Task: estimate the r2SCAN-L result for Ta<sub>2</sub>PdSb<sub>3</sub> in P-4m2, tetragonal.
Answer: formation energy -0.09 eV per atom

Task: estimate the PBEsol result for InSb (indium(III) antimonide) in P6<sub>3</sub>/mmc, hexagonal (on the lattice of InAs).
Answer: bulk modulus 128 GPa
Experiment gives unstrained InSb (F-43m) a bulk modulus of 48.1 GPa (single crystal, 0 K, ultrasonic pulses).

Q: What does PBEsol give for Pb<sub>2</sub>HgS<sub>2</sub>Te in I-4m2, tetragonal?
A: The volume is 34.2 Å³ per atom.

Q: What does HSE06 give for Pt<sub>5</sub>Ni in P4/mmm, tetragonal (no spin)?
A: The calculated band gap is 0.00 eV.

Q: What does HSE06 give for Ni<sub>3</sub>ZnO<sub>7</sub> in R-3, rhombohedral (+1% biaxial strain in the (0001) plane)?
A: The strain normal to the (0001) plane is -0.980 %.

Task: estimate the r2SCAN result for MgAgInTe3 in Cm.
Answer: volume 34.0 Å³ per atom

Task: estimate the PET-OMat-S (machine-learned potential) result for Pt<sub>2</sub>Ni<sub>2</sub>Ge<sub>3</sub>Si in Pm, monoclinic.
Answer: formation energy -0.42 eV per atom

Task: estimate the r2SCAN+D3(BJ)+SOC result for C<sub>7</sub>BrF<sub>4</sub>N in Pna2<sub>1</sub>, orthorhombic (at 4 GPa).
Answer: calculated smallest direct gap 3.067 eV

Task: estimate the r2SCAN+SOC result for Sr2AuGa in Amm2.
Answer: volume 30.4 Å³ per atom

Task: estimate the r2SCAN result for MnPtCu<sub>2</sub> in P4/mmm, tetragonal (at 2.5 GPa).
Answer: density of states within about 0.2 eV of the Fermi level 0.209 states/eV per atom, mean Fermi velocity 7.486 10⁵ m/s, spin polarisation near the Fermi level -11.40 %, largest spin moment on one atom 4.152 μB and orbital moment of the most magnetic element 0.014 μB

Q: What does r2SCAN+rVV10 give for CuRhNi<sub>2</sub>Al<sub>2</sub> in Amm2, orthorhombic?
A: The density of states within about 0.2 eV of the Fermi level is 0.458 states/eV per atom.

Task: estimate the r2SCAN+D3(BJ)+SOC result for Zn<sub>2</sub>Al<sub>3</sub> in P-3m1, trigonal (on the lattice of Au2Al3) (remark: doubtful).
Answer: density of states within about 0.2 eV of the Fermi level 0.434 states/eV per atom

Task: estimate the PBEsol+D3 result for SrAl<sub>2</sub>P<sub>2</sub> in P6<sub>3</sub>/mmc, hexagonal.
Answer: shear modulus (Hill average) 44.56 GPa, Young's modulus (Hill average) 110.1 GPa, elastic constant C11 132.5 GPa, elastic constant C12 40.83 GPa, elastic constant C13 36.89 GPa and elastic constant C33 130.6 GPa

Task: estimate the r2SCAN result for Ca<sub>3</sub>MgO in Pm-3m, cubic.
Answer: density of states within about 0.2 eV of the Fermi level 0.503 states/eV per atom

Q: What does MACE-MPA-0 (machine-learned potential) give for Lu<sub>3</sub>Pb<sub>7</sub> in Cmmm, orthorhombic?
A: The bulk modulus is 46 GPa.

Task: estimate the SevenNet-l3i5 (machine-learned potential) result for AlLiF<sub>6</sub> in Fm-3m, cubic.
Answer: bulk modulus 39 GPa

Task: estimate the HSE06 result for Fe<sub>3</sub>Au<sub>8</sub> in C2/m, monoclinic (no spin).
Answer: density of states within about 0.4 eV of the Fermi level 0.394 states/eV per atom

Task: estimate the HSE12s+SOC result for Y<sub>3</sub>Ru<sub>2</sub>In in P4/mmm, tetragonal.
Answer: calculated band gap 0.00 eV

Q: What does PBEsol give for CuInS<sub>2</sub> (copper indium sulfide) in P1, triclinic (remark: doubtful: it relaxed to a cell whose proportions differ from the given one's by over 8%)?
A: The energy relative to the I-42d order is 32.58 meV/atom.

Task: estimate the PBEsol+DMFT result for NiCuCl<sub>6</sub> in R-3, rhombohedral.
Answer: largest lasting moment of a d shell in the paramagnet 0.105 μB, largest instantaneous moment of a d shell 1.256 μB and mass enhancement of the quasiparticles 1.035

Q: What does PBEsol give for Pb<sub>4</sub>SSe<sub>2</sub>Te in P2/m, monoclinic?
A: The volume is 29.0 Å³ per atom.

Q: What does PET-MAD-S 1.6 (machine-learned potential) give for CoIn<sub>3</sub> in P4<sub>2</sub>/mnm, tetragonal (-0.8% biaxial strain in the (100) plane)?
A: The energy relative to the unstrained cell is 1.050 meV/atom and the mean in-plane stress, positive in tension is -1.047 GPa.

Q: What does HSE12 give for TaNi<sub>2</sub>B<sub>4</sub> in Immm, orthorhombic?
A: The density of states within about 0.2 eV of the Fermi level is 0.206 states/eV per atom.

Q: What does PBEsol give for Ti<sub>2</sub>TaCo in I4/mmm, tetragonal?
A: The density of states within about 0.2 eV of the Fermi level is 0.895 states/eV per atom.